Computed values

Compound, Space group, Case, Method, Remark, top zone-centre optical mode [cm⁻¹], experiment
MgScIrPt, F-43m, -, PET-MAD-S 1.6 (machine-learned potential), without LO-TO splitting, 307, -
Hg3S2Te, R3m, -, PET-OMAD-S (machine-learned potential), without LO-TO splitting, 274, -
Mo1 Nb1 W8, P1̄, "-4.5% biaxial strain in the (001) plane, other dimensions held", DFT (PBEsol), without LO-TO splitting, 311, -
I4 In1 K3, I4/mmm, "+3% uniaxial strain along [100], other dimensions held", r2SCAN meta-GGA, without LO-TO splitting, 110, -
r-BN, R3m, at 1.5 GPa, rev-vdW-DF2, without LO-TO splitting, 1352, "BN (rhombohedral, ABC stacking, R3m) at ambient pressure: highest zone-centre phonon = 1366 cm⁻¹ (powder, Raman spectroscopy)"
zinc(II) iodide (ZnI₂), P3̄m1, on the lattice of ZnAt2, r2SCAN+D3(BJ), without LO-TO splitting, 151, -
B5 N4 Sb1, Imm2, -, r2SCAN meta-GGA, without LO-TO splitting, 1070, -
Cd1 I6 Sr2, P3̄1m, -, MACE-MPA-0+D3(BJ) (machine-learned potential), without LO-TO splitting, 127, -
Ga3AlPN3, Pm, +0.8% uniaxial strain along [100], SevenNet-0 (machine-learned potential), without LO-TO splitting, 512, -
Ag1 Cu1 In2 Se4, I4̄, at 4 GPa, DFT (PBEsol), without LO-TO splitting, 232, -
lithium orthoarsenate (Li₃AsO₄), I4̄2m, -, r2SCAN meta-GGA, without LO-TO splitting, 801, "Li3AsO4 (Pnma): highest zone-centre phonon = 888 cm⁻¹ (powder, infrared absorption)"
Hg1 Li2 Si1 Te4, I4̄2m, -, WC, without LO-TO splitting, 375, -